Calculations on orthorhombic SrNi2P2 with DFT-PBE yield a lattice parameter a of 3.936 Å, a unit-cell edge length b of 10.60 Å and a cell length c of 11.85 Å. As measured, it has a = 3.951, b = 11.853, c = 10.432 Å (X-ray diffraction, on the paper's own axes). Calculations on Hf4MoTa5Si6 (space group P3) with DFT-PBEsol yield a formation enthalpy of -0.64 eV atom⁻¹. With DFT-PBEsol, we obtain for Li2CO3 (space group C2/m) a lattice parameter a of 8.466 Å, a unit-cell edge length b of 4.872 Å, a cell length c of 5.306 Å, a density of 2.306 g cm⁻³, a mean NN distance of 1.545 Å and an interaxial angle β in the conventional cell of 103.5 °. As measured, Li2CO3 (monoclinic, C2/c) has a density of 2.11 g/cm³ (298 K). With HSE03, we obtain for ScIn3N4 (space group Pm-3m) (remark: doubtful: the step to a band edge, which was taken from another method's bands, may not hold here) a calculated bandgap of 0.76 eV. Calculations on KAg2PS4 (space group I-42m) (biaxial ε∥ = +3%, (100) plane) with DFT-PBEsol yield a cell volume per atom of 22.5 Å3/atom. Experimentally, unstrained KAg2PS4 (I-42m) has a volume of 22.56 Å³/atom (diffraction). With WC, we obtain for W3MoO12 (space group P4mm) (remark: doubtful) a CBM effective mass of 0.23 m_0. Calculations on Hg2NiF6 (space group P42/mnm) with PBE+U yield a max. atomic spin moment ms of 1.840 μB. With r²SCAN+rVV10, we obtain for FeO4 (space group C2/c) (lattice parameters set to RuO4 values) (remark: doubtful) a reciprocal of the direction-averaged inverse hole effective mass of 3.163 m_0.